Q: What does WC give for ζ′-Au5Sn (remark: doubtful: it includes the strain energy of another functional's geometry)?
A: The heat of formation is -0.06 eV/atom.
Experiment gives it a formation enthalpy of -34.8 kJ/mol (ζ′, hcp).

Q: What does PET-OMAD-S (machine-learned potential) give for tausonite (SrTiO3)?
A: The arithmetic mean of the Voigt and Reuss shear moduli is 112.2 GPa, the aggregate Young's modulus Y (VRH) is 277.1 GPa, the second-order elastic constant C11 is 328.2 GPa, the second-order elastic constant C12 is 96.87 GPa, the second-order elastic constant C44 is 110.0 GPa and the Hill-averaged Poisson ratio is 0.234.
Measurements on it find a shear modulus of 115 GPa, a Young's modulus of 285 GPa, a C11 of 315.6 GPa (single crystal, 300 K), a C12 of 102.5 GPa (single crystal, 293 K, ultrasonic), a C44 of 125 GPa (cubic perovskite, resonant ultrasound spectroscopy) and a Poisson's ratio of 0.237.

Q: What does PBE give for Zr2N2O [P1] (-1.5% uniaxial strain along [001])?
A: The theoretical direct band gap is 1.933 eV.

Q: What does PBEsol give for K2As4S7 [C2/c]?
A: The heat of formation is -0.47 eV/atom.

Task: estimate the PET-MAD-S 1.6+D3(BJ) (machine-learned potential) result for GeSnS3Se [P3m1] (-3% biaxial strain parallel to (0001)).
Answer: total energy per atom referenced to zero strain 21.79 meV per atom and mean biaxial stress (tension positive) -5.500 GPa

Q: What does PBE give for K2CdSiSe4 [I-4]?
A: The lowest optical phonon frequency at Γ (imaginary shown as negative) is 35.87 cm-1, the average electronic part of the relative permittivity is 4.996, the long-wavelength index of refraction (isotropic average) is 2.235 and the linear birefringence (e-ray index minus o-ray index) is -0.095.

Task: estimate the PET-MAD-S 1.6 (machine-learned potential) result for Cu2In2SeS3 [C2].
Answer: heat of formation -0.63 eV/atom

Task: estimate the PBE result for AgCu2Sn [P4/mmm].
Answer: average volume per atom 16.3 Å3/atom